Computed values

Calculations on CrP2O7 (P21, monoclinic) with r²SCAN yield a maximum site-projected spin moment of 2.150 μ_B.

With r²SCAN, we obtain for CoFe3Sb8O16 (C222, orthorhombic) a maximum site-projected spin moment of 3.640 μ_B.

Calculations on NiPS3 (C2/m) (+0.5% uniaxial strain along [100]) with LDA yield a maximum site-projected spin moment of 0.892 μ_B. As measured, unstrained NiPS3 (C2/m) has an ordered moment of 1.05 μB (for Ni, by neutron diffraction).

With GGA-PBE, we obtain for Ti4Ni4Ge7 (I4/mmm, tetragonal) a maximum site-projected spin moment of 0.000 μ_B.

With GGA-PBEsol, we obtain for Co4FeCrGe2 (R-3m, rhombohedral) ((0001) biaxial strain, ε = -2%) a maximum site-projected spin moment of 2.790 μ_B and a mean biaxial stress (tension positive) of -9.672 GPa.

Calculations on MnFeO3 (R3c) (at 6 GPa) with r²SCAN yield a maximum site-projected spin moment of 2.879 μ_B.

With GGA-PBE, we obtain for manganese thiophosphate (C2/m, monoclinic) ((001) biaxial strain, ε = +0.8%) a maximum site-projected spin moment of 4.098 μ_B. When unstrained MnPS3 (C2/m) is measured, the ordered moment is 4.43 μB (for Mn, by neutron diffraction).

With GGA-PBEsol, we obtain for MnGeS2 (Pmmm, orthorhombic) a maximum site-projected spin moment of 4.093 μ_B.